At the DFT (LDA) level, Zr<sub>3</sub>Pd<sub>4</sub>In<sub>2</sub> (P-3m1) (at p = 6 GPa) shows an average DOS within approximately ±0.2 eV of the Fermi level of 0.532 states/eV per atom.
According to DFT-PBEsol, Gd2Zn2In (P4/mbm) has a C<sub>13</sub> of 56.77 GPa, a C<sub>33</sub> of 92.33 GPa, a C<sub>44</sub> of 48.60 GPa, a maximum spin magnetic moment on a single atom of 7.168 μ_B, a Poisson's ratio (Voigt–Reuss–Hill average) of 0.273 and a polycrystalline longitudinal sound velocity of 3.684 km s⁻¹.
According to LDA (VWN), LaLu<sub>5</sub>Ru<sub>4</sub>Ni<sub>2</sub> (I4/mmm) has a computed bandgap of 0.00 eV.
According to LAK, LaFe<sub>4</sub>Al<sub>8</sub> (I4/mmm) (ISPIN = 1) (remark: doubtful: it includes the strain energy of another functional's geometry) has an energy relative to the ferromagnetically initialized state of 816.7 meV per Fe atom.
According to DFT-r2SCAN, Be<sub>3</sub>SeTe<sub>2</sub> (Cc) has a D<sub>calc</sub> of 4.810 g/cc, a mean nearest-neighbour distance of 2.315 angstrom, a lattice parameter a of 6.736 angstrom, a b lattice parameter of 11.66 angstrom, a unit-cell parameter c of 6.731 angstrom and a conventional unit cell angle β of 109.4 °.
According to DFT-r2SCAN, Y3Cu4Ge4 (Immm) (+3% uniaxial strain along [001], other dimensions held) has a mean nearest-neighbour distance of 2.635 angstrom, a d<sub>min</sub>(Cu–first shell) of 2.490 angstrom and a longest Cu bond length in the first coordination shell of 2.646 angstrom.
According to DFT-PBEsol, FeCoPd<sub>4</sub>Ni<sub>10</sub> (C2/m) (-1% uniaxial deformation along [010]) has a longest Ni bond length in the first coordination shell of 2.609 angstrom and a strain averaged over the two transverse directions of 0.357 %.
According to PET-OMAD-S (machine-learned potential), In2GaAl2As5 (I-4m2) has a Voigt–Reuss–Hill shear modulus of 30.28 GPa, an E<sub>VRH</sub> of 77.82 GPa, a C<sub>11</sub> of 108.2 GPa, a C<sub>12</sub> of 26.34 GPa, a C<sub>13</sub> of 46.90 GPa and a C<sub>33</sub> of 86.41 GPa.
At the DFT-r2SCAN level, TaCo<sub>3</sub> (P6<sub>3</sub>/mmc) shows a formation energy from the elements of -0.07 eV atom⁻¹.
According to DFT-PBEsol, TlRhS<sub>2</sub> (R3m) has a C<sub>44</sub> of 18.82 GPa, a Poisson's ratio (Voigt–Reuss–Hill average) of 0.342, a polycrystalline longitudinal sound velocity of 3.635 km s⁻¹, an isotropic aggregate V<sub>S</sub> of 1.781 km s⁻¹ and a θ<sub>D</sub> from elastic constants of 220.6 K.
At the DFT (LDA) level, copper(II) sulfide (C2/m) (remark: doubtful: it relaxed to a cell whose proportions differ from the given one's by over 8%) shows a V/N of 13.4 Å³ per atom. In the lab, CuS (P63/mmc) shows a volume of 17.01 Å³/atom (diffraction).
According to DFT-PBEsol, PbZn<sub>7</sub>O<sub>8</sub> (P3m1) (under biaxial strain of +1.5% in the (0001) plane) has a V/N of 12.9 Å³ per atom.